When calcite-type CNiO₃ is calculated with BEEF-vdW, with its ensemble's spread, the E_f is -1.1 eV atom⁻¹. As measured, it has a formation enthalpy of -664 kJ/mol (298 K).
When half-Heusler TiNiSn (space group F-43m) is calculated with BLYP, the average volume per atom is 18 Å³/atom. In the lab, it shows a volume of 17.44 Å³/atom (diffraction).
We ran r2SCAN on In₃Lu₅ (space group P6₃/mcm) and found that its average volume per atom is 27 Å³/atom.
When γ′-Fe4N (space group Pm-3m) is calculated with BEEF-vdW, the E_f is 0.0 eV atom⁻¹. As measured, it has a formation enthalpy of -2.5 kcal/mol (298 K).
When karrooite (MgO₅Ti₂) is calculated with r²SCAN+rVV10, the average volume per atom is 11 Å³/atom. Measurements on MgO5Ti2 (Cmcm) find a volume of 11.37 Å³/atom (diffraction).
We ran HSEsol on Ni2TiSn (space group Fm-3m) and found that its average volume per atom is 14 Å³/atom. Experiment gives Ni2TiSn (Fm-3m) a volume of 14.11 Å³/atom (diffraction).
We ran PBEsol on pyrite-type NiS₂ and found that its average volume per atom is 14 Å³/atom. In experiments on it, the volume is 15.32 Å³/atom (295 K, diffraction).
We ran optB88-vdW on rock-salt PbTe and found that its stiffness matrix element C33 is 113 GPa, its stiffness matrix element C44 is 13.8 GPa and its stiffness matrix element C66 is 13.8 GPa. Experimentally, it has a C44 of 13.43 GPa (altaite, 298 K).
We ran BEEF-vdW on orthorhombic PdS₂ and found that its E_f is -0.2 eV atom⁻¹. In the lab, it shows a formation enthalpy of -19.4 kcal/mol (298 K).
We ran HSEsol on BaNd₂O₅Zn (space group I4/mcm) (remark: 4f levels left out) and found that its calculated Eg (direct) is 4.68 eV.
We ran HSE06+D3 on pyrite-type RhSe₂ and found that its magnetic moment per atom is 0.3 μ_B/atom.
When orthorhombic SrPbO3 (space group Pnma) is calculated with rev-vdW-DF2, the lattice constant a is 6.073 Å, the b-axis length is 8.400 Å and the cell length c is 5.904 Å. As measured, it has a = 5.954 Å (powder, diffraction, on the paper's own axes).
We ran r2SCAN on orthorhombic CoHoO₃ and found that its lattice constant a is 5.413 Å, its b-axis length is 7.320 Å and its cell length c is 5.090 Å. In experiments on CoHoO3 (Pnma), a = 5.416, b = 7.375, c = 5.144 Å (diffraction, on the paper's own axes).
We ran BEEF-vdW on CO₃Rb₂ (space group P2₁/c) and found that its lattice constant a is 6.030 Å, its b-axis length is 10.326 Å, its cell length c is 7.536 Å and its crystallographic angle β is 97.21 degrees.
We ran vdW-DF2 on B₂Co₃Lu (space group P6/mmm) and found that its lattice constant a is 5.047 Å and its cell length c is 3.062 Å. In experiments on it, a = 4.959, c = 3.035 Å (diffraction).
We ran PBEsol on Ga4SnS7 (space group Pc) and found that its calculated Eg (direct) is 2.48 eV. When Ga4SnS7 (Pc) is measured, the band gap is 3.1 eV.
We ran PBEsol on AsYb (space group Fm3̄m) and found that its lattice constant a is 5.697 Å. In experiments on it, a = 5.698 Å (NaCl type).
We ran rVV10 on FeKO₂ (space group Pbca) and found that its m_spin(Fe) is 3.16 μ_B. Experimentally, it has an ordered moment of 3.91 μB (for Fe).
We ran r2SCAN on PbCrO4 (space group P21/c) and found that its lattice constant a is 6.807 Å, its b-axis length is 7.439 Å, its cell length c is 8.744 Å and its crystallographic angle β is 127.17 degrees. As measured, it has b = 7.41, c = 6.779 Å (monazite-type monoclinic, 300 K, P21/n setting, powder XRD, on the paper's own axes).
We ran HSE06+D3 on zircon-type O₄VY and found that its E_f is -3.1 eV atom⁻¹.
When BaCoF₄ (space group Cmc2₁) is calculated with PBE+D3 (remark: in its own antiferromagnetic order), the magnetic moment per atom is 0.0 μ_B/atom.
When chalcopyrite CdGeP2 (space group I-42d) is calculated with r2SCAN, the lattice constant a is 5.760 Å and the cell length c is 10.828 Å. In the lab, it shows a = 5.741, c = 10.775 Å.
We ran revPBE+D3 on LiFePO4 (space group Pnma) (remark: D3 may have made this false) and found that its average volume per atom is 10 Å³/atom. Experimentally, it has a volume of 10.41 Å³/atom (diffraction).
We ran r²SCAN0 on rhombohedral O₃V₂ and found that its lattice constant a is 5.021 Å and its cell length c is 13.764 Å. As measured, O3V2 (R-3c) has a = 4.933, c = 13.94 Å (α-Al2O3 type).